Calculated properties

crystal	symmetry	case	method	remark	result	measured
gas-phase ion-pair formation e⁻ + WO2(OiPr)2 → WO2(OiPr)⁻ + OiPr⁺ (rearranged) + e⁻	-	-	r2SCAN-D4//ωB97X-D3(BJ)	not checked against measurements	thermodynamic energy threshold E_thr at 0 K 8.59 eV	-
H-adsorbed RuAl(100) (CsCl prototype, Al-terminated, one adsorbate atom per supercell)	-	A = 142 Å² per surface cell	PBEsol + Boltzmann transport	the same calculation in r2SCAN missed its lab check on pure metals; a wider cell would probably scatter more	drift-momentum loss fraction 1 − p on electron scattering (specular = 0) 0.035; Δρ·d per surface, thick-film limit 0.30 μΩ cm nm; diffuse surface scattering cross section per defect 3.1 Å²; Δ(ρd) at 1 defect/nm², relative to the clean surface 0.26 μΩ cm nm	-
3-layer stack of BN in Ab Bc Ab stacking	-	site order: bottom to top, uppercase = anion	HSE06 on r2SCAN+rVV10 geometries	not checked against measurements	E_VBM(K) − E_vac (top side) -6.616 eV; contribution of layer 1 from the bottom to the valence band maximum 50 %; contribution of layer 2 from the bottom to the valence band maximum 0.00 %; contribution of layer 3 from the bottom to the valence band maximum 50 %; CB edge position (M point) vs. top vacuum level -0.904 eV; projected weight of the lowest-energy conduction band state on layer 1 from the bottom 18 %	-
Ga(CH3)3 + TiCl4 → Ga(CH3)2Cl + Ti(CH3)Cl3 (gas-phase ligand exchange)	-	-	ωB97X-D3(BJ)	-	Ga-Cl bond length in the first product (bond formed by the reaction) 2.17 Å; MBO(Ga–Cl) for the new bond in the first product 1.04; Hirshfeld partial charge on the Ga atom of the first product 0.53 e; distance between the newly bonded Ti and C atoms in the second product 2.01 Å; Mayer bond index for the Ti-C bond formed in the second product 1.20; charge on the titanium centre in the second product by Hirshfeld partitioning 0.45 e	-
amorphous InGaZnO4 of low density (5.53 g/cm³)	-	O atom (bonded to 4 In; 3.21 Å from the defect) at an O vacancy holding two H (charge 0; as two H on metals; the missing O was bonded to 2 In, 1 Ga and 1 Zn; nearest metals Ga at 1.7 Å, Zn at 2.1 Å, In at 2.5 Å, In at 2.8 Å and Ga at 2.9 Å)	HSE06 on r2SCAN geometries	such values missed their lab check; a learned potential made the glass	electric quadrupole coupling constant C_Q of the O-17 nucleus 2.93 MHz	-
beta-silicon nitride	-	silicon–magnesium defect pair (Si_N–Mg_Si), charge 0, Cs symmetry, local vibrational mode: the only one, mostly of atoms other than the defect's Si, in a phonon gap	PBEsol at r2SCAN's lattice	its lab check passed, but had no case like this	harmonic vibrational frequency 786 1/cm	-
Ru(0001) (clean surface)	-	bis(ethylcyclopentadienyl)ruthenium adsorbed on a full inhibitor layer of C6H6 (bound by C6H6 → C6H6*; 2.5 per nm²), 1.57 nm² periodic slab, gas held at 10 Pa	transition-state theory on r2SCAN+rVV10	not checked against measurements; with estimated vibrations	log10 of the equilibrium site occupancy (fraction of sites) by the intact molecule at 250 °C, neglecting reactions -7.4	-
a single Cu adatom on W(211)	-	-	RPBE	the same calculation in r2SCAN+rVV10 missed its lab check on metal adatoms	adsorption energy relative to the free atom (negative = bound) -3.361 eV	-
Si-Ge oxidation reaction of Si(GeH3)2F-GeH3 (a molecular model of SiGe) with aqueous peroxyacetic acid	-	explicit solvation by 3 extra waters, 1 molar etchant, oxidation in more than one elementary step	r2SCAN-D4/SMD//B3LYP-D4	this method missed its lab check; in ωB97M-V/SMD it lies below a neighboring minimum, so is no barrier from that side	ΔG‡(TS1) vs. separated reactants (Si–O formation + H transfer, 25 °C) 38.8 kJ/mol	-
precursor complex for gas-phase conversion of CH3CH2OH and Si(O)(OSiH3)3 into CH3CHOH and Si(OH)(OSiH3)3	-	doublet; second reactant: a molecular model of a non-bridging oxygen, which is an Si-O radical; surface modeled: silica	ωB97X-D3(BJ)	-	S − S(separated reactants) at 298 K and 1 bar -187.2 J/(mol K); Σq_Hirshfeld (atoms of reactant 1) 0.17 e; sum of atomic spin populations over the first reactant 0.10	-
amorphous oxide with a metal composition of In:Ga:Zn = 3:1:1	-	O atom (bonded to 3 In and 1 Zn at 2.04 to 2.28 Å), quenched sample no. 4, free of defects	r2SCAN with semicore states	such values missed their lab check; a learned potential made the glass	electric quadrupole coupling constant C_Q of the O-17 nucleus 2.59 MHz	-
the gas-phase dissociative electron attachment e⁻ + Mn(OAc)2 → Mn(OAc) + OAc⁻	-	-	B2GP-PLYP-D3(BJ)//ωB97X-D3(BJ)	not checked against measurements	thermodynamic energy threshold E_thr at 0 K 1.67 eV	-
m-HfO2(001) on a-SiO2	-	O vacancy (charge -1; spin moment 1 μB; 0.5 Å into the monoclinic HfO2 from the interface; nearest its centre are Si at 1.8 Å, Hf at 2.0 Å and Hf at 2.4 Å) in a stack	PBEsol on HSE06 geometries	atoms' shifts narrowly missed their lab check; one small model of the interface	initial-state O 1s XPS shift produced by the defect at a single atomic site 3.2 Å from its center -0.34 eV; initial-state O 1s XPS shift produced by the defect at a single atomic site 3.3 Å from its center -1.75 eV; initial-state O 1s XPS shift produced by the defect at a single atomic site 3.4 Å from its center -0.26 eV; initial-state O 1s XPS shift produced by the defect at a single atomic site 3.6 Å from its center -0.63 eV; initial-state Hf 4f XPS shift produced by the defect at a single atomic site 3.6 Å from its center -0.18 eV	-
silicon	-	substitutional iron (Fe_Si), charge +1, spin 3/2, about Cs symmetry, nucleus: Si with 4 Si at 2.36 to 2.37 Å, 5.98 Å from the atom with the most spin, mean of 2 alike	r2SCAN on HSE06 geometries	not fully relaxed; another electronic state than HSE06's; may be spin-contaminated; sensitive to the k-mesh; the isotropic part lacks core polarization	²⁹Si a_iso -0.95 MHz; b(²⁹Si) (A∥ = a + 2b) 0.29 MHz	-
F_O in amorphous In-Ga-Zn-O (In:Ga:Zn = 10:1:1)	-	parent site O, CN = 3: Ga 1.87 Å, In 2.19 Å, In 2.31 Å, Fermi level: CBM, references: ½F2, ½O2	HSE06	a learned potential made the glass; not checked against measurements; one site in one model; includes a lasting rearrangement of the glass	charged-state formation energy (q = -1) 1.49 eV	-
nickel monosilicide	Pnma	MnP-type	r2SCAN	-	average volume per atom 11.9 Å³ per atom	volume = 12.09 Å³/atom (diffraction)
AlEt3 adsorbed on TiN(111), with a full layer of O in the places of the next N, and H on one O in three	-	coverage 1.08 × 10¹⁴ cm⁻², molecular state	rev-vdW-DF2	not checked against measurements; an idealized termination; counts from the monomer, though the vapour can be largely dimers	adsorption energy E_ads (negative = exothermic) -1.52 eV	-
missing O atom at the (010) 180° domain wall of ferroelectric orthorhombic Hf0.5Zr0.5O2 (space group Pca2₁)	-	with the tetragonal pattern kept and the polar layers in register, cations ordered in planes that alternate along c, at +1% biaxial strain across the polar axis, charge +2, defect at (0.25, 0.75, 0.25) of the non-polar parent's cell, 3-fold O site, one defect per 53 Å² of wall	PBEsol on r2SCAN+rVV10 geometries	not checked against measurements; the periodic cell distorts the wall's potential step; uncorrected for its images' field, which can attract the wall	absolute value of the defect energy difference between the two domains 0.007 eV	-
gas-phase dissociative electron attachment e⁻ + SH(NMe2) → SH⁻ + NMe2	-	-	r2SCAN-D4//ωB97X-D3(BJ)	not checked against measurements	thermodynamic energy threshold E_thr at 0 K 0.06 eV	-
SiO2(101) (α-cristobalite, single SiOH: 4.9 nm⁻²)	-	Hf atom (in C7H13HfN2; bonded to 2 N and 5 C, and to O of the surface) of the adsorbed product of the step O-Hf(C5H5)(NMe2)2* + NH3 → O-Hf(C5H5)(NH2)(NMe2)* + HNMe2 (earlier: HfCp(NMe2)3 binds at O-H and loses NMe2 as HNMe2), surface concentration Γ = 0.61 nm⁻²	r2SCAN ΔSCF on r2SCAN+rVV10 geometries	its lab check passed, but had no case like this; its calibration, in a metal, may not carry over; the product may have lower forms; less sure for a transition metal in a compound	Hf 4f7/2 XPS binding energy referred to the vacuum level of the surface before adsorption and calibrated to a single measured peak 21.72 eV	-
Pca2₁ ZrO2 with 25% Ce on the cation sites	-	stress-free, single Zr24Ce8O64 special quasirandom structure, collective polarization reversal through the nonpolar tetragonal intermediate	r2SCAN+rVV10	the polar phase is strongly distorted	mean distance moved by the anions relative to the cations 0.410 Å; effective charge of an anion over its travel -1.96 e	-
the gas-phase dissociative electron attachment e⁻ + ZrCp(OH)2 → Zr(OH)2 + Cp⁻	-	-	ωB97M-V//ωB97X-D3(BJ)	not checked against measurements; a ground state's spin is unsure	thermodynamic energy threshold E_thr at 0 K 2.88 eV	-
wurtzite AlN co-doped with Mg (16.7% of cation sites) and V (8.33% of cation sites)	-	cell relaxed to zero stress, single Al36Mg8V4N48 SQS, lowest-energy polarization inversion path found with no imposed uniformity, 48 f.u.	r2SCAN+rVV10	not checked against measurements	switching barrier E_b 82.2 meV per formula unit	-
gaseous CHF2O	-	name: difluoromethoxy radical	CCSD(T)//ωB97X-D3(BJ)	not checked against measurements	VIE 13.32 eV; adiabatic ionisation potential (AIP) for forming the rearranged cation 7.35 eV; VEA 3.15 eV; anion vertical electron detachment energy (VEDE) 4.48 eV	-
Co(0001) (clean surface)	-	reaction [C6H17N2Si]* + CoCp2 → C5H5* + [C6H17N2Si]Co(C5H5)* (CoCp2 = bis(cyclopentadienyl)cobalt) at a full inhibitor layer of bis(dimethylamino)dimethylsilane (bound by SiMe2(NMe2)2 → SiC6H17N2* + ½ H2; 0.7 per nm²), slab cell with a surface area of 1.47 nm²	optB88-vdW//r2SCAN+rVV10	not checked against measurements	apparent barrier (transition state vs. separated reactants) 0.18 eV; barrier height measured from the adsorbed state 1.36 eV; reaction energy before product desorption, relative to the separated reactants -0.70 eV	-
loss of one O atom from adsorbed CH3NCH2O to the Cu(111) surface, leaving CH3NCH2* and O*	-	-	harmonic transition-state theory on RPBE//rev-vdW-DF2	-	decadic logarithm of the forward rate coefficient in s⁻¹ at 200 °C 7.4; decadic logarithm of the forward rate coefficient in s⁻¹ at 300 °C 8.5; decadic logarithm of the forward rate coefficient in s⁻¹ at 400 °C 9.3; log10(k_rev/s⁻¹) at 300 °C, per site at unit coverages 7.1	-
gaseous CH2Ph	-	name: benzyl radical	ωB97M-V//ωB97X-D3(BJ)	not checked against measurements	VIE 7.20 eV; VEA 0.77 eV; anion vertical electron detachment energy (VEDE) 0.90 eV	-
the gas-phase dissociative ionization e⁻ + Fe(C4H6)(CO) → Fe(C4H6)⁺ + CO + 2 e⁻	-	ligand: butadiene	B2GP-PLYP-D3(BJ)//ωB97X-D3(BJ)	not checked against measurements; spin-contaminated	thermodynamic energy threshold E_thr at 0 K 8.36 eV	-
polar orthorhombic (Pca21) HfO2 with N on 9.38% of the anion sites and compensating vacancies on 4.69% of the O sites	-	stress-free Hf32O55N6 cell, monodomain, 1 = long axis, 3 = polarization direction with fluorite as the nonpolar reference	r2SCAN	not checked against measurements	elastic stiffness constant C44 79 GPa; elastic stiffness constant C55 71 GPa; elastic stiffness constant C66 103 GPa	-
O vacancy with added N near the amorphous SiO2/amorphous InGaZnO4 interface (model 2)	-	1.2 Å into the a-InGaZnO4 from interface 1	HSE06	one site in one model; this method missed its lab check	one third of the trace of the 14N hyperfine tensor A, atom with the most spin, charge state +3 16.5 MHz	-
substitutional Ti on the Al site at the Σ5 (310)[001] symmetric tilt grain boundary in L1₂-ordered Al3Sc	-	on an Al site at a distance of 2.5 Å from the grain boundary plane, 1 solute atom per 1.06 nm² of boundary	r2SCAN	not checked against measurements	impurity segregation energy with respect to a substitutional lattice site in bulk Al3Sc (negative if bound) -0.69 eV	-
a-InZnO (In:Zn = 1:2)	-	O atom (neighbours Zn at 1.95 Å (which has 4 O), Zn at 2.12 Å (5 O), In at 2.16 Å (5 O), In at 2.17 Å (5 O); 3.87 Å from the defect) at interstitial H (charge -1; as H on metal; nearest metals Zn at 1.6 Å, In at 2.0 Å, Zn at 2.3 Å, Zn at 2.8 Å and In at 3.3 Å)	LAK on r2SCAN geometries	such values missed their lab check; a learned potential made the glass; usually not the lowest form at this charge	electric quadrupole coupling constant C_Q of the O-17 nucleus 1.78 MHz; asymmetry parameter of the nuclear quadrupole interaction 0.44	-